DFT results

Task: estimate the HSEsol result for rhombohedral ditantalum carbide (Ta₂C) (R3̄m) (using the Zr₂C cell parameters).
Answer: N(E) within ~0.2 eV of EF 0.396 states/eV per atom and average Fermi velocity 3.279 10⁵ m/s

Task: estimate the TM result for MnPd2Pb (Fm-3m) (+2.4% biaxial strain in the (001) plane).
Answer: N(E) within ~0.2 eV of EF 0.485 states/eV per atom, average Fermi velocity 6.355 10⁵ m/s, spin polarization near the Fermi level -11.67 %, maximum atom-resolved spin moment 4.000 Bohr magnetons and avg. in-plane stress (+ = tension) 1.069 GPa

Q: What does HSE06 hybrid DFT give for tetragonal MnGaSi (I4/mmm)?
A: The N(E) within ~0.2 eV of EF is 0.207 states/eV per atom, the G_Hill is 91.92 GPa, the E_Hill is 230.5 GPa, the elastic constant C11 is 295.4 GPa, the elastic constant C12 is 100.9 GPa and the elastic constant C13 is 74.40 GPa.

Q: What does r2SCAN meta-GGA give for RbSrMg4 (F-43m) (on the lattice of BaSrMg4) (remark: doubtful)?
A: The N(E) within ~0.2 eV of EF is 0.768 states/eV per atom.

Task: estimate the HSE12s result for TaNiSi (F-43m) (at 20 GPa).
Answer: N(E) within ~0.2 eV of EF 0.479 states/eV per atom and average Fermi velocity 5.408 10⁵ m/s

Task: estimate the EV93 result for cubic VFe₃ (Pm3̄m) (remark: doubtful).
Answer: N(E) within ~0.2 eV of EF 1.012 states/eV per atom, average Fermi velocity 2.304 10⁵ m/s, spin polarization near the Fermi level -87.48 % and maximum atom-resolved spin moment 2.168 Bohr magnetons

Task: estimate the r2SCAN meta-GGA result for tetragonal BaCaZnAu₂ (I4̄m2).
Answer: N(E) within ~0.2 eV of EF 0.581 states/eV per atom, direction-averaged Drude plasma frequency 3.856 eV, Drude ħω_p (ab-plane component) 3.747 eV, Drude plasma energy ħω_p along the c axis 4.063 eV, orientation-averaged ρλ product 17.87 10⁻¹⁶ Ω m² and (ρλ)_ab 18.71 10⁻¹⁶ Ω m²

Q: What does DFT-LDA give for cubic Au₆BSn₂ (Fm3̄m)?
A: The N(E) within ~0.2 eV of EF is 0.315 states/eV per atom.

Task: estimate the r2SCAN meta-GGA result for tetragonal SrCu₂GeP (I4mm).
Answer: N(E) within ~0.2 eV of EF 0.233 states/eV per atom, direction-averaged Drude plasma frequency 4.537 eV, Drude ħω_p (ab-plane component) 4.797 eV, Drude plasma energy ħω_p along the c axis 3.964 eV, orientation-averaged ρλ product 18.73 10⁻¹⁶ Ω m² and (ρλ)_ab 17.32 10⁻¹⁶ Ω m²

Task: estimate the WC result for orthorhombic CaYGe₂ (Amm2).
Answer: N(E) within ~0.2 eV of EF 0.571 states/eV per atom and average Fermi velocity 3.635 10⁵ m/s

Q: What does HSEsol give for cubic Li₂RhSb (F4̄3m)?
A: The N(E) within ~0.2 eV of EF is 0.353 states/eV per atom and the average Fermi velocity is 8.834 10⁵ m/s.

Q: What does WC give for hexagonal Ni₃Ge (P6₃/mmc)?
A: The N(E) within ~0.2 eV of EF is 0.668 states/eV per atom.

Q: What does DFT-LDA give for orthorhombic iron monoboride (FeB) (Cmcm) (applied [100]–[001] shear of +4.5%)?
A: The N(E) within ~0.2 eV of EF is 0.816 states/eV per atom, the average Fermi velocity is 2.705 10⁵ m/s, the spin polarization near the Fermi level is -46.41 %, the maximum atom-resolved spin moment is 1.393 Bohr magnetons, the elastic strain energy is 11.42 meV/atom and the shear stress component is 10.71 GPa.
In experiments on unstrained FeB (Pnma), the ordered moment is 1.1 μB (for Fe, 4 K, magnetisation).

Task: estimate the vdW-DF2 result for tetragonal NiAu₂In (P4/mmm) (remark: doubtful: it relaxed to a cell whose proportions differ from the given one's by over 8%).
Answer: N(E) within ~0.2 eV of EF 0.733 states/eV per atom and average Fermi velocity 4.475 10⁵ m/s

Q: What does r2SCAN+SOC give for monoclinic SnSi₄Ge₂C (Pm) (+1% isotropic strain within the (001) plane)?
A: The N(E) within ~0.2 eV of EF is 0.096 states/eV per atom, the elastic strain energy is 2.401 meV/atom and the avg. in-plane stress (+ = tension) is 1.932 GPa.

Q: What does DFT-LDA give for tetragonal V₃Al (P4/mmm)?
A: The N(E) within ~0.2 eV of EF is 0.767 states/eV per atom and the average Fermi velocity is 2.752 10⁵ m/s.

Task: estimate the DFT (PBEsol) result for rhombohedral CrNiO₃ (R3̄).
Answer: N(E) within ~0.2 eV of EF 0.557 states/eV per atom, G_Hill 83.44 GPa, E_Hill 221.7 GPa, elastic constant C11 339.2 GPa, elastic constant C12 156.6 GPa and elastic constant C13 163.9 GPa

Q: What does MS-PBEl give for tetragonal La₂Sc₂Si₂N (I4/mmm)?
A: The N(E) within ~0.2 eV of EF is 0.791 states/eV per atom.

Task: estimate the WC result for tetragonal TaFeIr₂ (I4̄m2) (remark: not the ground state).
Answer: N(E) within ~0.2 eV of EF 1.124 states/eV per atom, average Fermi velocity 2.447 10⁵ m/s, spin polarization near the Fermi level 1.94 % and maximum atom-resolved spin moment 2.095 Bohr magnetons

Q: What does rVV10 give for ReTiMoS6 (P3m1)?
A: The N(E) within ~0.2 eV of EF is 0.463 states/eV per atom, the G_Hill is 26.25 GPa, the E_Hill is 67.84 GPa, the elastic constant C11 is 149.0 GPa, the elastic constant C12 is 78.98 GPa and the elastic constant C13 is 14.51 GPa.

Q: What does DFT-LDA give for hexagonal Ca₂Cu₂NAs (P6̄m2)?
A: The N(E) within ~0.2 eV of EF is 0.134 states/eV per atom.

Task: estimate the DFT-LDA result for monoclinic Zr₅Nb (C2/m).
Answer: N(E) within ~0.2 eV of EF 1.470 states/eV per atom

Q: What does AM05 give for tetragonal TiZn₂Si (P4/mmm)?
A: The N(E) within ~0.2 eV of EF is 0.298 states/eV per atom and the average Fermi velocity is 6.212 10⁵ m/s.

Task: estimate the DFT (PBEsol) result for monoclinic ScNi₂B₂ (C2/c) (using the YNi₂B₂ cell parameters).
Answer: N(E) within ~0.2 eV of EF 0.502 states/eV per atom

Q: What does MS0 give for Al2C (P-3m1)?
A: The N(E) within ~0.2 eV of EF is 0.298 states/eV per atom.

Q: What does r2SCAN meta-GGA give for tetragonal YV₂Al₄ (I4/mmm)?
A: The N(E) within ~0.2 eV of EF is 0.534 states/eV per atom.

Task: estimate the r2SCAN meta-GGA result for tetragonal TaWRu₄Pt₂ (I4/mmm).
Answer: N(E) within ~0.2 eV of EF 0.515 states/eV per atom

Q: What does DFT (PBEsol) give for tetragonal IrNi (P4/mmm) (using the IrRh cell parameters)?
A: The N(E) within ~0.2 eV of EF is 1.534 states/eV per atom, the average Fermi velocity is 3.092 10⁵ m/s, the maximum atom-resolved spin moment is 0.000 Bohr magnetons, the direction-averaged Drude plasma frequency is 6.543 eV, the Drude ħω_p (ab-plane component) is 6.881 eV and the Drude plasma energy ħω_p along the c axis is 5.809 eV.

Q: What does HSE06+D3(BJ) give for monoclinic ordered AuBr₁.₅Cl₀.₅ (Pm) (P = 8 GPa) (remark: doubtful: the run may have ended in a false, metastable or unconverged electronic or spin state)?
A: The N(E) within ~0.2 eV of EF is 0.356 states/eV per atom.

Task: estimate the r2SCAN meta-GGA result for rhombohedral TiTaRe₂Mo₄ (R3̄m).
Answer: N(E) within ~0.2 eV of EF 0.404 states/eV per atom

Q: What does HISS give for WC-type molybdenum monophosphide (-2% isotropic strain within the (112̄0) plane)?
A: The N(E) within ~0.2 eV of EF is 0.273 states/eV per atom, the average Fermi velocity is 8.208 10⁵ m/s, the elastic strain energy is 20.48 meV/atom and the avg. in-plane stress (+ = tension) is -11.95 GPa.

Task: estimate the DFT-LDA result for cubic MoIrGe (F4̄3m) (using the TiIrGe cell parameters).
Answer: N(E) within ~0.2 eV of EF 0.771 states/eV per atom and average Fermi velocity 3.632 10⁵ m/s